First-principles data

When Ba1 F5 Pd1 (space group Immm) (-0.5% (001) biaxial strain) is calculated with r2SCAN meta-GGA, the mean atomic volume is 18.6 Å³/atom.

When Al1 In1 S2 Se1 (space group Cmc21) (-1.5% (010) biaxial strain) is calculated with HSE06+D3, the mean atomic volume is 23.2 Å³/atom.

We ran r2SCAN meta-GGA on Cs2 S2 Se1 (space group Cmc21) (under uniaxial strain of -3% in the [001] direction) and found that its mean atomic volume is 35.2 Å³/atom.

We ran r2SCAN meta-GGA on Ba2NbMoO6 (space group Fm-3m) (remark: not the ground state; doubtful) and found that its mean atomic volume is 13.8 Å³/atom.

We ran optPBE-vdW on La1 Ru2 Si1 (space group Cmcm) (under an applied pressure of 16 GPa) and found that its mean atomic volume is 17.6 Å³/atom.

When Ba1 O8 V3 (space group P21/m) is calculated with DFT (PBEsol), the mean atomic volume is 13.2 Å³/atom.

We ran MACE-MPA-0 (machine-learned potential) on As4 La1 Sc3 Te4 (space group Pm) and found that its mean atomic volume is 24.4 Å³/atom.

We ran r2SCAN+D3(BJ) on S1 Ta1 Te3 Zr1 (space group P3m1) (+1.5% (0001) biaxial strain) and found that its mean atomic volume is 27.2 Å³/atom.

We ran PET-OMAD-S (machine-learned potential) on ordered Hf0.25Zr0.75P (space group P-6m2) and found that its mean atomic volume is 18.0 Å³/atom.

When C7H4NiO2S7 (space group C2/c) (under an applied pressure of 4 GPa) is calculated with r2SCAN+D3(BJ), the mean atomic volume is 12.6 Å³/atom. Experimentally, C7H4NiO2S7 (C2/c) at ambient pressure has a volume of 15.38 Å³/atom (diffraction).

When F2 Fe1 O8 Sb2 V1 (space group P-1) is calculated with PET-OMat-S (machine-learned potential), the mean atomic volume is 13.5 Å³/atom.

When Ru1 Ti3 (space group Pm-3n) is calculated with PET-MAD-S 1.6 (machine-learned potential), the mean atomic volume is 15.7 Å³/atom.

We ran AM05 on Rh7 Ti1 (space group Fm-3m) and found that its mean atomic volume is 13.5 Å³/atom.

We ran DFT (PBEsol) on Fe7 Ni1 (space group Pmmm) (+1% (100) biaxial strain) and found that its mean atomic volume is 11.1 Å³/atom.

When Al3 As5 In4 Sb2 (space group R3m) (-1.6% (10-10) biaxial strain) is calculated with r2SCAN meta-GGA, the mean atomic volume is 27.3 Å³/atom.

We ran r2SCAN meta-GGA on NiAs-type AlAs and found that its mean atomic volume is 18.1 Å³/atom. In the lab, AlAs (F-43m) shows a volume of 22.67 Å³/atom (diffraction).